Computed values

* Mo (Im-3m), at p = 1.5 GPa: PBE density of electronic states g(E) within roughly 0.2 eV on either side of the Fermi level 0.633 states/eV per atom, Fermi-surface average of v_F 7.852 10⁵ m/s, intraband plasma frequency ω_p (isotropic average) 8.599 eV, orientation-averaged ρλ product 6.036 10⁻¹⁶ Ω m² [measured: Mo (Im-3m): product of resistivity and mean free path 6.2 10⁻¹⁶ Ω m² (film, 295 K, by Fuchs' model, Fuchs-Sondheimer fit of resistivity against thickness); Mo (Im-3m) at ambient pressure: plasma energy 7.2 eV (295 K, Drude fit)]
* Fe8Co7Ni (P4/mmm), +1% biaxial strain in the (001) plane: WC net magnetization 2.2 μB per atom
* NbMo3S7Se (Pm), +3% (001) biaxial strain, out-of-plane dimension fixed: r²SCAN+rVV10 calculated band gap 0.0 eV
* HfSiO4 (P312): HSE06@PBE calculated band gap 6.4 eV [measured: HfSiO4 (amorphous): band gap 6.0 eV]
* AlSc3O6 (R3), +3% uniaxial strain parallel to [0001]: rigid-ion Morse (force field) strain energy E_s 7.606 meV atom⁻¹, axial stress under uniaxial loading (tensile positive) 7.566 GPa
* Sc7BN8 (Cmmm): PET-OMAD-S (machine-learned potential) (remark: without LO-TO splitting) highest optical phonon frequency at Γ 694 cm-1
* In2GaAlO6 (P-6m2): PBE conduction-band effective mass 0.24 m₀
* TiVO4 (Pmn2_1), shear strain of +6.75% between the [001] and [100] directions: LDA largest atomic spin magnetic moment 0.812 Bohr magnetons
* 2H-CuInO2: PBE0 calculated band gap 2.2 eV
* ZnAg2Sn (Fm-3m): SevenNet-l3i5 (machine-learned potential) formation energy per atom 0.1 eV per atom
* NaScHf2O6 (I-42m), at p = 16 GPa: PBE (remark: doubtful) conduction-band effective mass 3.54 m₀
* Li2AuSn (F-43m), at p = 5 GPa: PBE (remark: without LO-TO splitting) highest optical phonon frequency at Γ 363 cm-1
* ilmenite ZnSnO3, +2% (0001) biaxial strain: GLLB-SC (remark: doubtful) hole effective mass m_h* harmonically averaged over directions 4.419 m₀
* 1T-SnSe2: SevenNet-l3i5+D3(BJ) (machine-learned potential) bulk modulus 30 GPa
* Cs2CuAlCl6 (Fm-3m): HSE03 calculated minimum direct band gap 2.271 eV
* Sc2Ru3Fe3C2 (P-4m2): PBE cell volume per atom 13 Å3/atom